Q: What does PBE+D3 give for rhombohedral Zn2AsBr (R3m, rhombohedral)?
A: The V/N is 25.6 Å^3/atom.

Q: What does PBEsol give for LaCoAl$_2$ intermetallic (Cmmm, #65)?
A: The V/N is 19.8 Å^3/atom.

Task: estimate the SevenNet-l3i5 (machine-learned potential) result for Pb$_2$MgS$_2$Se (P$\bar{3}$m1, #164) (+2% (0001) biaxial strain).
Answer: V/N 25.4 Å^3/atom

Task: estimate the LDA result for tantalum molybdenum telluride (TaMo$_3$Te$_8$) (P$\bar{6}$m2, #187).
Answer: V/N 24.7 Å^3/atom

Q: What does PET-OMat-S (machine-learned potential) give for lithium tantalum iridium oxide (Li$_4$TaIr$_3$O$_8$) (R$\bar{3}$m, #166)?
A: The V/N is 10.0 Å^3/atom.

Q: What does PBEsol give for Ba2RuSnO6 (P4/mmm)?
A: The V/N is 13.4 Å^3/atom.

Q: What does GFN1-xTB (tight binding) give for In$_2$PAs (P$\bar{4}$m2, #115)?
A: The V/N is 27.3 Å^3/atom.

When GaS (P63/mmc) is measured, the volume is 21.57 Å³/atom (diffraction).
Q: What does PBE+D4 give for β-GaS (P63/mmc)?
A: The V/N is 21.2 Å^3/atom.

When SnSe (Fm-3m) is measured, the volume is 27.27 Å³/atom (diffraction).
Task: estimate the LDA result for rock-salt SnSe (Fm-3m).
Answer: V/N 25.5 Å^3/atom

When unstrained NiS (R3m) is measured, the volume is 13.96 Å³/atom (diffraction).
Q: What does PBEsol give for millerite (nickel(II) sulfide) (+2% (0001) biaxial strain)?
A: The V/N is 13.5 Å^3/atom.

Q: What does PBE give for Ni$_3$Cu intermetallic (Cmmm, #65)?
A: The V/N is 11.2 Å^3/atom.

Q: What does MACE-MPA-0 (machine-learned potential) give for yttrium scandate (R$\bar{3}$c, #167) (at 3 GPa)?
A: The V/N is 12.5 Å^3/atom.